Q: What does hybrid DFT (HSE06) give for BaCaAu2P2 (C2/m, #12)?
A: The V/N is 23.1 Å3/atom.

Task: estimate the DFT (r2SCAN) result for LaNiPdAs2 (F222, #22).
Answer: calculated energy band gap 0.00 eV

Task: estimate the LAK result for Ga2Al2PBi3 (P3m1, #156).
Answer: calculated energy band gap 0.00 eV

Q: What does DFT (r2SCAN) give for Pb2TiNbO6 (P4/mmm) (+2% biaxial strain in the (001) plane, other dimensions held) (remark: without LO-TO splitting)?
A: The highest phonon wavenumber at q = 0 (without LO–TO splitting) is 602 cm-1.

Task: estimate the MEAM (force field) result for CoNi5 (P4/mmm, #123) (-0.8% uniaxial deformation along [110]).
Answer: total energy per atom referenced to zero strain 0.355 meV atom⁻¹ and applied uniaxial stress (σ > 0 for tension) -1.293 GPa

Task: estimate the DFT (PBEsol) result for Ga2AlPAs2 (I-4m2, #119) (+1.6% isotropic strain within the (001) plane) (remark: without LO-TO splitting).
Answer: highest phonon wavenumber at q = 0 (without LO–TO splitting) 377 cm-1

Q: What does PET-OMAD-S (machine-learned potential) give for CsNa2As (Fm-3m, #225)?
A: The lowest optical phonon frequency at Γ (imaginary shown as negative) is 66.08 cm-1.

Q: What does MACE-MPA-0 (machine-learned potential) give for Ga4AlBN6 (R3, #146) (+1% uniaxial deformation along [0001])?
A: The V/N is 10.4 Å3/atom.

Task: estimate the DFT (PBEsol) result for ScAg2GaS4 (I-4, #82).
Answer: elastic Debye temperature θ_D 211.4 K

Task: estimate the hybrid DFT (HSE06) result for HfTa3Nb2C6 (P3m1, #156).
Answer: DOS within ~0.4 eV of E_F 0.262 states/eV per atom

Measurements on NaHS (P21/m) find a = 3.916, b = 4.454, c = 5.938 Å (4 K, neutron powder diffraction, on the paper's own axes). Measurements on NaHS (R-3m) find a density of 1.79 g/cm³ (298 K).
Q: What does DFT (r2SCAN) give for NaHS (P21/m, #11)?
A: The density ρ is 1.828 g/cm^3, the mean NN distance is 1.770 Å, the unit-cell edge length a is 3.909 Å, the unit cell dimension b is 4.451 Å, the lattice parameter c is 5.942 Å and the β (conventional cell) is 99.81 deg.

Q: What does optB86b-vdW give for RuPt3 (Cmmm, #65)?
A: The DOS within ~0.2 eV of E_F is 1.581 states/eV per atom and the avg. Fermi velocity v_F is 3.045 10⁵ m/s.

Q: What does r2SCAN+D3(BJ)-ATM give for Na7SbO6 (R3, #146)?
A: The ΔE_f is -1.63 eV atom⁻¹.

Experiment gives Ti2Pd3 (Cmcm) a volume of 15.33 Å³/atom (diffraction).
Q: What does DFT (PBEsol) give for Ti2Pd3 (C2/m, #12)?
A: The V/N is 14.9 Å3/atom.

Task: estimate the PET-OMAD-S (machine-learned potential) result for Cu5AuIn2 (I4/mmm, #139) (remark: without LO-TO splitting).
Answer: highest phonon wavenumber at q = 0 (without LO–TO splitting) 218 cm-1

Q: What does SCAN+rVV10 give for BaSrSeTe (R3m, #160)?
A: The electron band mass is 0.39 m_0.

Task: estimate the DFT (r2SCAN) result for NiAg2In4 (R-3m) (remark: without LO-TO splitting).
Answer: highest phonon wavenumber at q = 0 (without LO–TO splitting) 213 cm-1

Task: estimate the DFT (r2SCAN) result for ZrCdGa2 (P4/mmm).
Answer: DOS within ~0.2 eV of E_F 0.280 states/eV per atom

In experiments on Ag2O3 (Fdd2), the volume is 12.36 Å³/atom (diffraction).
Q: What does WC give for Ag2O3 (Fdd2, #43)?
A: The V/N is 12.3 Å3/atom.

Q: What does DFT-LDA give for Zn3Ga2Se6 (R3, #146) (+2% uniaxial deformation along [0001])?
A: The V/N is 22.7 Å3/atom.

Task: estimate the r2SCAN+rVV10 result for ordered WSe0.25Te1.75 (Cm, #8).
Answer: calculated energy band gap 0.93 eV

Q: What does rMS-RPBEl give for BaCuSnSb (Cmcm, #63) (remark: doubtful: it includes the strain energy of another functional's geometry)?
A: The ΔE_f is -0.54 eV atom⁻¹.

Task: estimate the AM05 result for NiCuSn4 (P4/mmm, #123) (shear strain of +1.2% between the [110] and [001] directions).
Answer: calculated energy band gap 0.00 eV

Q: What does LDA (VWN) give for WPd3 (I4/mmm, #139) (P = 5 GPa)?
A: The DOS within ~0.2 eV of E_F is 0.654 states/eV per atom and the avg. Fermi velocity v_F is 3.953 10⁵ m/s.